trigonal Ge11Si (space group No. 156), uniaxial strain ∥ [11-20]: -0.75%
functional: PET-OMat-S (machine-learned potential)
volume per atom: 23.5 Å³ per atom

rock salt LaSb (space group No. 225)
functional: vdW-DF2
volume per atom: 38.2 Å³ per atom
measured: volume 34.17 Å³/atom (diffraction)

trigonal ordered Ge0.5Si2Sn0.5C2 (space group No. 156)
functional: MACE-MPA-0 (machine-learned potential)
remark: doubtful: it relaxed to a cell whose proportions differ from the given one's by over 8%
lowest q = 0 optical phonon frequency ν_opt (minus sign if imaginary): 56.03 cm^-1

trigonal In3NiPd (space group No. 156)
functional: WC
theoretical E_gap: 0.00 eV

rhombohedral BaO8P2Sr2 (space group No. 166)
functional: r²SCAN
electron effective mass m*: 0.43 m_0

3R-S2W (space group No. 160), -1.5% isotropic strain within the (0001) plane
functional: PBE+D3(BJ)
lattice parameter a: 3.110 Å
unit-cell parameter c: 18.24 Å
ρ: 8.086 g/cc
average nearest-neighbour interatomic distance: 2.398 Å
minimum first-shell distance around W: 2.398 Å
maximum first-shell bond length around tungsten: 2.399 Å
measured: unstrained S2W (3R, R3m): density 7.73 g/cm³; unstrained S2W (rhombohedral, R3m): a = 3.162, c = 18.5 Å

ZrSn2GeSi2N8 (space group Pm), -1.5% uniaxial strain along [001]
functional: MACE-MPA-0 (machine-learned potential)
E(ε) − E(0): 1.208 meV atom⁻¹
applied uniaxial stress (σ > 0 for tension): -1.756 GPa

orthorhombic Ca2F12TaY (space group No. 21)
functional: PET-MAD-S 1.6 (machine-learned potential)
lowest q = 0 optical phonon frequency ν_opt (minus sign if imaginary): -41.90 cm^-1

tetragonal ordered AlAs0.5Sb0.5 (space group No. 115)
functional: revPBE
transverse wave speed c_T in a polycrystalline solid: 2.950 km s⁻¹
Debye temperature from elastic constants: 324.0 K

tetragonal ordered BaZr0.5Ti0.5O3 (space group No. 123), +1% isotropic strain within the (100) plane
functional: rigid-ion Morse (force field)
volume per atom: 14.0 Å³ per atom

SnSi2Ge3 (space group P3m1), +1% uniaxial strain along [0001]
functional: LDA
remark: without LO-TO splitting
top zone-centre optical mode: 387 cm^-1

trigonal ordered In0.375Ga0.625Se0.75S0.25 (space group No. 156), (0001) biaxial strain, ε_∥ = +2%, ε_⊥ = 0
functional: rev-vdW-DF2
theoretical E_gap: 0.28 eV

rhombohedral C2ScTi (space group No. 166), uniaxial strain ∥ [0001]: +1%
functional: GGA-PBE
volume per atom: 11.5 Å³ per atom

orthorhombic ordered Si0.75Ge0.25O2 (space group No. 65)
functional: LAK
theoretical smallest direct gap: 5.071 eV

hexagonal C2In2KTl (space group No. 187)
functional: PET-MAD-S 1.6 (machine-learned potential)
volume per atom: 21.8 Å³ per atom

orthorhombic CrGe2Hg2 (space group No. 44)
functional: GGA-PBEsol
DOS within ~0.2 eV of E_F: 0.357 states/eV per atom
spin polarization near E_F: 21.88 %
largest local magnetic moment (spin contribution): 3.384 μB

B2NAs (space group C2/m)
functional: rVV10
DOS within ~0.2 eV of E_F: 0.149 states/eV per atom

CoNiGeSi (space group Pm), -2.4% uniaxial strain along [100]
functional: MACE-MPA-0 (machine-learned potential)
E(ε) − E(0): 4.195 meV atom⁻¹
applied uniaxial stress (σ > 0 for tension): -4.535 GPa

rhombohedral Li2O6WZr (space group No. 146)
functional: GGA-PBEsol
ΔH_f: -2.62 eV/atom

rhombohedral BHfNTi (space group No. 160), +0.5% isotropic strain within the (0001) plane
functional: GGA-PBE
ε_zz (z normal to the (0001) plane): -0.328 %

orthorhombic Cu3Ni3Sn2 (space group No. 38), -0.75% isotropic strain within the (001) plane
functional: MACE-MPA-0 (machine-learned potential)
volume per atom: 13.5 Å³ per atom

rhombohedral CuNiSeTe (space group No. 160), at p = 12 GPa
functional: GGA-PBEsol
volume per atom: 15.6 Å³ per atom

triclinic CuF6KMn (space group No. 2)
functional: PBE+U
largest local magnetic moment (spin contribution): 3.800 μB

orthorhombic ordered Ti0.5Hf0.5O2 (space group No. 51)
functional: LDA
remark: doubtful: it includes the strain energy of another functional's geometry
ΔH_f: -3.33 eV/atom
measured: Ti0.5Hf0.5O2 (orthorhombic alpha-PbO2 type, disordered, Pbcn): formation enthalpy -3.513 eV/atom (powder, 298 K, oxide-melt solution calorimetry with tabulated oxide enthalpies)

tetragonal Ba3O7RhV (space group No. 107)
functional: optB88-vdW
total magnetic moment per atom: 0.00 Bohr magnetons per atom

trigonal PtTe2 (space group No. 164)
functional: LDA
DOS within ~0.2 eV of E_F: 0.414 states/eV per atom
average electron speed at the Fermi level: 5.982 10⁵ m/s
shear modulus (VRH average): 36.93 GPa
isotropic Young's modulus in the Voigt–Reuss–Hill (VRH) scheme: 94.90 GPa
elastic constant C11: 158.6 GPa
elastic constant C12: 59.38 GPa

orthorhombic AgW4 (space group No. 69), (001) biaxial strain, ε_∥ = +2.4%, ε_⊥ = 0
functional: GGA-PBE
DOS within ~0.2 eV of E_F: 0.590 states/eV per atom
E(ε) − E(0): 32.52 meV atom⁻¹
mean in-plane stress σ_∥ (positive = tensile): 12.48 GPa

orthorhombic KNiO4Sn (space group No. 62)
functional: PBE+U
volume per atom: 16.0 Å³ per atom

cubic perovskite KBiO3 (space group Pm-3m)
functional: rSCAN
volume per atom: 14.9 Å³ per atom

tetragonal ordered Sn0.75Ge0.25O2 (space group No. 121), +1.2% isotropic strain within the (001) plane
functional: PET-MAD-S 1.6 (machine-learned potential)
E(ε) − E(0): 4.361 meV atom⁻¹
mean in-plane stress σ_∥ (positive = tensile): 5.304 GPa

orthorhombic ordered CdS0.5Se0.5 (space group No. 26), ordered Pmc21 structure with 25% unlike-atom pairs
functional: PET-MAD-S 1.6 (machine-learned potential)
ΔH_f: -0.79 eV/atom

scrutinyite-type O2Sn, uniaxial strain ∥ [100]: -2.25%
functional: r²SCAN
maximum first-shell bond length around tin: 2.101 Å
average Poisson strain: 0.867 %